First-principles data

Crystal  Space group  System  lab value  Theory  Remark  Result
rock-salt scandium monosulphide  Fm-3m  -  volume = 17.23 Å³/atom (diffraction)  DFT-r2SCAN  -  cell volume per atom 17.7 Å³ per atom
KNbO3  Pm-3m  +2.4% uniaxial strain along [111], other dimensions held  -  DFT-r2SCAN  -  energy relative to the unstrained structure 6.761 meV/atom; uniaxial stress (+ tensile, − compressive) 7.558 GPa
orthorhombic Cs2HgS2  Pbam  -  -  HSE06@PBE  -  calculated bandgap energy 3.28 eV
high-temperature Ru2Ge3  -  (001) in-plane biaxial strain of +1.5%  unstrained Ru2Ge3 (P-4c2): volume = 14.76 Å³/atom (diffraction)  DFT-r2SCAN  -  cell volume per atom 15.5 Å³ per atom
lonsdaleite (carbon)  P63/mmc  -  C (diamond, Fd-3m): smallest direct gap = 7.5 eV (approximate)  DFT-PBE  -  calculated E_g^dir 4.991 eV
rhombohedral BiAlO3  -  uniaxially strained by -2.4% along [0001]  -  DFT-PBEsol  -  cell volume per atom 10.9 Å³ per atom
tetragonal Pb2HfTiO6  P4/mmm  -  -  HSEsol  doubtful: the step to a band edge, which was taken from another method's bands, may not hold here  calculated bandgap energy 3.53 eV
Eu3GaO  Pm-3m  -  -  DFT-PBE  -  cell volume per atom 24.3 Å³ per atom
layered perovskite dipotassium manganese tetrafluoride  -  uniaxially strained by -0.75% along [110]  unstrained K2MnF4 (K2NiF4 type, I4/mmm): density = 3 g/cm³ (pycnometry); unstrained K2MnF4 (K2NiF4 type, tetragonal, I4/mmm): a = 4.171, c = 13.259 Å (single crystal, 300 K, neutron diffraction)  DFT-PBEsol  -  lattice parameter a 4.168 Å; c-axis length 13.13 Å; volumetric mass density 3.046 g/cm3; mean nearest-neighbour distance 2.224 Å; smallest first-neighbour distance of manganese 2.084 Å; first-shell Mn bond distance (max.) 2.100 Å
YCr3ZnO8  P3m1  -  -  PBE+U  -  lattice parameter a 5.954 Å; c-axis length 5.076 Å
GaAlSb2  Cm  -1.6% uniaxial strain along [001]  -  DFT (LDA)  doubtful: the gap is so narrow that the bands may be inverted  m_e* 0.08 m_e
tetragonal Ta2WRu  P4/mmm  -  -  PET-OMat-S (machine-learned potential)  -  cell volume per atom 16.5 Å³ per atom